Computed values

We ran r²SCAN on YRu2Ga2B [P4/mmm] and found that its bulk resistivity × MFP, c direction is 27.65 10⁻¹⁶ Ω m². When HgZn2CdTe4 [Pm] is calculated with revPBE0, the average volume per atom is 32.6 A^3/atom. When tetragonal LaRhGe₃ [No. 107] (on the lattice of LaCoGe3) is calculated with HSE06, the lowest ω_opt(Γ) (< 0 if imaginary) is 117.6 cm-1. When monoclinic Cs₂Al₂P₂S [No. 12] (-2% biaxial strain in the (001) plane) is calculated with PET-OMat-S (machine-learned potential), the energy relative to the unstrained structure is 5.357 meV/atom and the direction-averaged in-plane stress σ_ip (positive for tension) is -1.556 GPa. When orthorhombic LaAl₃ [No. 59] is calculated with HSE06 (remark: doubtful: it includes the strain energy of another functional's geometry), the ΔE (vs. P63/mmc phase) is 57.60 meV/atom. When cubic CaIn₃Pd₄ [No. 229] is calculated with GGA-PBEsol, the E_form is -0.58 eV atom⁻¹. We ran r²SCAN on trigonal Ga₂NAs [No. 156] (+0.5% biaxial strain in the (11-20) plane) and found that its energy relative to the unstrained structure is 0.169 meV/atom and its direction-averaged in-plane stress σ_ip (positive for tension) is 0.723 GPa. When trigonal KTlS [No. 156] is calculated with r²SCAN, the computed band-gap energy is 1.93 eV. We ran r²SCAN on tetragonal Cu₂NiGeS₄ [No. 82] and found that its D_calc is 4.574 g/cm³, its average nearest-neighbor distance ⟨d_NN⟩ is 2.222 Å, its a-axis lattice constant is 5.167 Å, its lattice constant c is 10.52 Å and its average distance from the Ni site to its 4 nearest neighbors is 2.194 Å. When trigonal SnCdTe₂ [No. 156] is calculated with LDA, the average volume per atom is 33.9 A^3/atom. We ran GGA-PBEsol on 4H-Ag [P63/mmc] (+1% biaxial strain in the (0001) plane) (remark: doubtful) and found that its energy relative to the unstrained structure is 1.931 meV/atom. We ran HSE06 on L21 ScCo₂Sn (at 20 GPa) and found that its N(E) within ~0.2 eV of E_F is 0.510 states/eV per atom, its spin polarisation in the vicinity of the Fermi level is -30.28 % and its maximum local spin moment is 1.098 Bohr magnetons. As measured, ScCo2Sn (Fm-3m) at ambient pressure has an ordered moment of 0.55 μB (for Co, magnetization at 5 K). We ran HSE06 on monoclinic Y₆Al₂CrN₃ [No. 12] (remark: not the ground state) and found that its E_form is -0.91 eV atom⁻¹. When monoclinic GeSO [No. 8] is calculated with r2SCAN+rVV10, the ω_max(Γ) of the simulation cell is 576.3 cm-1 and the E_mix (ref. GeS₂ and GeO₂, both P63mc) is 125.5 meV/atom. When tetragonal TaW₄ [No. 139] is calculated with GGA-PBEsol, the resistivity ρ at 300 K is 4.2 μΩ-cm. Experiment gives Ta0.2W0.8 (alloy, Im-3m) a resistivity of 10.5 μΩ cm (polycrystal, powder metallurgy, read from smoothed curve). We ran DD-RSH-CAM on monoclinic Pb₆S₃SeTe₂ [No. 12] (+1.8% shear strain between [010] and [100]) and found that its computed band-gap energy is 0.64 eV. When tetragonal Hg₄Ag₃ [No. 139] is calculated with PET-OMat-S (machine-learned potential), the C11 is 70.96 GPa, the C12 is 41.13 GPa, the C13 is 44.99 GPa, the C33 is 57.00 GPa and the C44 is -0.36 GPa. We ran GGA-PBEsol on tetragonal KAg₂PS₄ [No. 121] and found that its average volume per atom is 21.9 A^3/atom. Experiment gives KAg2PS4 (I-42m) a volume of 22.56 Å³/atom (diffraction). We ran HSE06 on tetragonal SrTa₂O₆ [No. 123] and found that its computed minimum direct band gap is 4.159 eV. Measurements on SrTa2O6 (orthorhombic, Pnma) find a band gap of 4.4 eV. We ran r²SCAN on rhombohedral SrAgNiZn [No. 160] (on the lattice of SrIrNiZn) and found that its average nearest-neighbor distance ⟨d_NN⟩ is 2.606 Å and its average distance from the Ag site to its 6 nearest neighbors is 2.487 Å. We ran HSE06 on cubic FeRhCoSi [No. 216] (+2% uniaxial strain along [001], other dimensions held) and found that its magnetization M is 1.50 μB per atom. When Si4C3Ge [Pmm2] is calculated with GGA-PBEsol, the lowest ω_opt(Γ) (< 0 if imaginary) is 136.9 cm-1. When monoclinic CsRbGa₂S₄ [No. 5] is calculated with GGA-PBEsol, the aggregate shear-wave velocity V_S is 1.485 km s⁻¹ and the Θ_D (elastic) is 160.2 K. When ZnAl2Te4 [Fd-3m] is calculated with GGA-PBEsol, the average volume per atom is 27.0 A^3/atom.